According to rSCAN, cubic Rb2ScAgCl6 (rubidium scandium silver chloride) (space group Fm-3m, No. 225) has an atomic volume of 27.6 Å3/atom. According to PBEsol, CsZn4P2As (space group P4/mmm) has an atomic volume of 21.3 Å3/atom. At the r2SCAN+rVV10 level, tetragonal Ti-Ta-Co compound Ti4TaCo3 (space group P4/mmm, No. 123) shows an atomic volume of 13.9 Å3/atom. According to CHGNet 0.3.0 (machine-learned potential), monoclinic Cs2K2Cd4AsP3 (space group Cm, No. 8) (1 GPa) has an atomic volume of 30.5 Å3/atom. According to PBEsol, WIrNiSi3 (space group Pmm2) has an atomic volume of 15.0 Å3/atom. According to HSE06+D3, rhombohedral H6O2ICl (space group R3m, No. 160) has an atomic volume of 14.5 Å3/atom. According to r2SCAN, monoclinic Ge2TeS2 (space group Cc, No. 9) has an atomic volume of 35.5 Å3/atom. At the HSE06 level, tetragonal AgHg2GaS4 (silver mercury gallium sulfide) (space group I-42m, No. 121) shows an atomic volume of 23.8 Å3/atom. According to rVV10, TaBTe (space group R-3m) has an atomic volume of 17.4 Å3/atom. At the HSE06 level, trigonal SiGe (space group P3m1, No. 156) shows an atomic volume of 21.4 Å3/atom. According to r2SCAN+rVV10, monoclinic Ca-La-Co-Cu compound CaLaCoCu (space group C2, No. 5) has an atomic volume of 22.2 Å3/atom. According to HSE06+D3(BJ), H3BOF4 (space group P-1) (at 4.5 GPa) has an atomic volume of 7.9 Å3/atom. Experimentally, H3BOF4 (P-1) at ambient pressure has a volume of 9.84 Å³/atom (diffraction).